compound, space group, system, method, remark, result, measured
WMo3S4Se4, -, 2D form, revPBE, doubtful: it includes the strain energy of another functional's geometry, energy of mixing from WSSe and MoSSe as such sheets -1.625 meV/atom, -
NbKH3, "R-3m, No. 166", "titanium atom occupying a niobium lattice site, biaxially strained by -1% in the ordered crystal's own (111) plane, 1 out of 7", PBE, -, lattice constant a 5.578 Å; lattice constant c 6.927 Å; mean distance from the doped site to its 6 nearest neighbours 1.978 Å; change in volume per atom -0.099 %, -
AIS, "Pna21, No. 33", -, HSE06@PBE, -, calculated smallest direct gap 1.587 eV, "band gap 1.96 eV (orthorhombic, single crystal)"
Bi2Mg2Yb, "P-3m1, No. 164", "neutral oxygen interstitial defect, in-plane strain: -1.2% biaxial, plane: (0001), cell size: 30 atoms, μ_i = μ_i(pure element)", r²SCAN+rVV10, doubtful: it includes the strain energy of another functional's geometry, formation energy -3.08 eV, -
CdZnSSe, R3m, "(11-20) surface, 6.0 Å film", Stillinger-Weber (force field), -, surface energy 0.87 J/m², -
hafnium titanate, "Pc, No. 7", "(010) face, film 4.9 angstroms in thickness", LDA, doubtful: it includes the strain energy of another functional's geometry, surface energy 1.21 J/m², -
Rh2O3(II)-type aluminum oxide, -, "(100) face, film 7.1 angstroms in thickness", PBE, -, ionization potential 6.08 eV, -
SnSi5, "I-4m2, No. 119", -, PBEsol, -, calculated gap between filled and empty levels 0.195 eV, -
Pb5SeTe4, C2/m, "(100) surface, 13.2 Å film", vdW-DF-cx, -, ionization potential 4.74 eV, -
Li3Cu2Cl5, C2/m, -, MACE-MPA-0 (machine-learned potential), -, formation energy -1.31 eV per atom, -
In4Al5Ni6, "R3, No. 146", -, PBE, -, density 6.616 g/cm³; mean distance to the nearest neighbour 2.493 Å; lattice constant a 7.282 Å; lattice constant c 15.52 Å; mean distance from In to its 6 nearest neighbours 2.667 Å; mean distance from Al to its 6 nearest neighbours 2.592 Å, -
palladium diselenide, "Pa-3, No. 205", "(001) face, film 12.2 angstroms in thickness", RPBE, doubtful: it includes the strain energy of another functional's geometry, surface energy -0.21 J/m², -
GaInO3, R-3, "(0001) surface, 14.1 Å film", PBE, doubtful: it includes the strain energy of another functional's geometry, surface energy 1.09 J/m², -
Al3PAs2, "I-4m2, No. 119", "neutral aluminum self-interstitial, relative to the pure elements, supercell of 30 atoms", r2SCAN, -, formation energy 4.34 eV, -
CoMo2S4, "C2/m, No. 12", "(010) face, film 8.0 angstroms in thickness", PBE, -, calculated band gap 0.00 eV, -
ferroelectric LiTaO3, R3c, "(11-20) surface, 7.8 Å film", revPBE, -, ionization potential 6.73 eV, -
Co2FeSi6, "P-3m1, No. 164", "(10-10) face, film 6.5 angstroms in thickness", PBEsol, doubtful, density of states within about 0.2 eV of the Fermi level 0.533 states/eV per atom, -
TaW2Mo2, C2/m, "(100) surface, 12.9 Å film", PBEsol, -, surface energy 3.77 J/m², -
In2GaP2Bi, "P3m1, No. 156", -, r2SCAN, -, density of states within about 0.4 eV of the Fermi level 0.038 states/eV per atom, -
6H-perovskite Ru2Ba3LiO9, -, -, PBE, not the ground state, formation energy -1.92 eV per atom, -
WNbS2Se2, P-6m2, "neutral Nb-on-W antisite, 24-atom cell", PBE, -, density of states within about 0.4 eV of the Fermi level 0.491 states/eV per atom, -
Zn2PBr, "R3m, No. 160", -, PBE+D3(BJ), -, calculated band gap 0.00 eV, -
FeCrCs2Cl6, "C2/m, No. 12", -, PBEsol, doubtful, density of states within about 0.4 eV of the Fermi level 0.532 states/eV per atom; spin polarisation near the Fermi level -14.92 %, -
CsCl-type TiRu, -, "(110) face, film 17.2 angstroms in thickness", PBEsol, -, surface energy 2.83 J/m², -
tetragonal tungsten disilicide, -, at a (001) biaxial strain of -3.6%, MS2, -, density of states within about 0.4 eV of the Fermi level 0.147 states/eV per atom, -
FeOCl-type titanium nitride iodide, -, "chlorine atom occupying an iodine lattice site, 1 out of 8", PBE+D3(BJ), -, substitution energy -0.82 eV, -
SnCsI2Br perovskite, "P4/mmm, No. 123", -, revPBE, doubtful: it includes the strain energy of another functional's geometry, energy of mixing from CsSnI3 and CsSnBr3 in the Pm-3m structure 2.992 meV/atom, -
potassium chloride, -, "(110)-cut slab, about 9 Å thick, with rubidium in place of the outermost potassium", LDA, -, calculated band gap 4.29 eV, -
B20 PtAl, -, -, r2SCAN, -, calculated band gap 0.00 eV, "band gap 0 eV (a metal, no gap)"
NbZrO4, "P-4m2, No. 115", "nitrogen atom occupying an oxygen lattice site (next to 2 Nb), 1 out of 16", PBE, doubtful, density of states within about 0.4 eV of the Fermi level 0.412 states/eV per atom, -
Sn2Ag, "I4/mmm, No. 139", -, AM05, doubtful: it includes the strain energy of another functional's geometry, formation energy 0.00 eV per atom, -
PaC2, I4/mmm, "(001) surface, 9.1 Å film", LDA, -, work function 4.68 eV, -